First-principles data

At the EAM (force field) level, WPt<sub>5</sub> (P-62m) shows an elastic constant C44 of 25.54 GPa, a Poisson's ratio (Hill average) of 0.412, a longitudinal speed of sound in a polycrystal of 3.735 km/s, a transverse speed of sound in a polycrystal of 1.442 km/s and an elastic Debye temperature of 194.4 K.
According to r²SCAN, CoPt<sub>3</sub> (Pm-3m) (-0.75% uniaxial strain along [110]) has a density of states within about 0.2 eV of the Fermi level of 1.347 states/eV per atom, a mean Fermi velocity of 3.220 10⁵ m/s, a spin polarisation near the Fermi level of -54.42 %, a largest spin moment on one atom of 2.250 μB, an energy relative to the unstrained cell of 0.356 meV/atom and a uniaxial stress, positive in tension of -1.593 GPa. In the lab, unstrained CoPt3 (Cu3Au type, Pm-3m) shows an ordered moment of 1.64 μB (for Co, atomically ordered).
At the SCAN level, ordered Ge<sub>1.5</sub>Si<sub>1.5</sub>C (Pmm2) shows an onset of strong absorption (10 per μm) of 2.356 eV, a reflectance at 589 nm of 34.42 %, a refractive index at 589 nm of 3.803, an extinction coefficient at 589 nm of 0.361, a refractive index at 193 nm of 1.546 and an extinction coefficient at 193 nm of 2.952.
At the HSE12s level, L12 AgCu<sub>3</sub> (on the lattice of PdCu3) shows a bulk modulus of 140 GPa.
According to HSE06, cadmium(II) selenide (I-43m) has a calculated band gap of 1.97 eV. Measurements on CdSe (hexagonal, P63mc) find a band gap of 1.74 eV.
At the r²SCAN level, Ge<sub>2</sub>SnS<sub>3</sub> (Pmmn) shows a volume of 23.6 Å³/atom.
At the r²SCAN level, cobalt disilicide (I4/mcm) shows a volume of 11.8 Å³/atom. In the lab, CoSi2 (Fm-3m) shows a volume of 12.87 Å³/atom (diffraction).
According to PBEsol, Fe<sub>5</sub>Ga<sub>2</sub>Al (I4/mmm) (spins ferromagnetic) has a formation energy of -0.17 eV/atom.